DFT results

Ga2AlNP2 (space group Imm2), at 8 GPa; r²SCAN (remark: without LO-TO splitting); maximum zone-center phonon frequency (no LO-TO splitting): 601 cm-1
AsCaPSi (space group No. 24); PBEsol (remark: doubtful); static dielectric constant ε0: 24.2
CsCl-type ZnZr; r²SCAN (remark: doubtful); average electron speed at the Fermi level: 2.791 10⁵ m/s; free-carrier plasma energy averaged over all directions: 1.857 eV
BaZnOSe (space group P3m1), on the lattice of BaZnOTe; LDA; lowest ω_opt(Γ) (< 0 if imaginary): 66.69 cm-1
Hf-Rh-Ni compound Hf2RhNi (space group No. 123); HSE06; near-Fermi-level density of states (DOS, window half-width ≈ 0.2 eV): 0.754 states/eV per atom
GeMgO6Sc2 (space group No. 164), +1.6% biaxial strain in the (0001) plane, other dimensions held; SevenNet-l3i5 (machine-learned potential) (remark: without LO-TO splitting); maximum zone-center phonon frequency (no LO-TO splitting): 750 cm-1
lanthanum silver copper silicide La2AgCuSi2 (space group No. 187); HSE06; incompressibility: 81 GPa
ZrGa2 (space group P6/mmm); LDA; atomic volume: 16.9 Å³ per atom; vs experimental value: ZrGa2 (Cmmm): volume 17.69 Å³/atom (diffraction)